First-principles data

Calculations on Zn4Si2O7(OH)2·H2O in Imm2 with optB88-vdW yield an a-axis lattice constant of 8.472 Å, a unit-cell edge length b of 10.793 Å and a unit-cell parameter c of 5.128 Å. Experiment gives Zn4Si2O7(OH)2·H2O (Imm2) a = 8.388, b = 10.718, c = 5.131 Å (diffraction, on the paper's own axes). With PBE0, we obtain for rock-salt AgCl in Fm-3m an a-axis lattice constant of 5.601 Å. Experimentally, AgCl (Fm-3m) has a = 5.549 Å (298 K). With MS2, we obtain for L12 Rh3Th a net spin moment of 0.0 μ_B/atom. With rVV10, we obtain for Laves phase Bi2Cs in No. 227 an a-axis lattice constant of 9.835 Å. Measurements on Bi2Cs (Fd-3m) find a = 9.76 Å (C15 Cu2Mg type). Calculations on Sr-åkermanite (Sr2MgSi2O7) in P-421m with r2SCANh yield a computed minimum direct band gap of 6.44 eV. Calculations on hexagonal beryllium aluminum silicate (Be3Al2Si6O18) in No. 192 with HSE06+D3 yield an ε_s of 5. When Be3Al2Si6O18 (P6/mcc) is measured, the static permittivity is 6.75 (beryl). With r2SCANh, we obtain for orthorhombic lutetium nickel carbide (LuNiC2) in No. 38 a heat of formation of -0.4 eV atom⁻¹. With vdW-DF3-opt2, we obtain for trigonal slaked lime (Ca(OH)2) in No. 164 an elastic stiffness coefficient c33 of 50.6 GPa, an elastic stiffness coefficient c44 of 13.4 GPa and an elastic stiffness coefficient c66 of 37.1 GPa. In the lab, it shows a C33 of 33.6 GPa (portlandite, single crystal, Brillouin spectroscopy), a C44 of 12 GPa (portlandite, single crystal, Brillouin spectroscopy) and a C66 of 31.55 GPa (portlandite).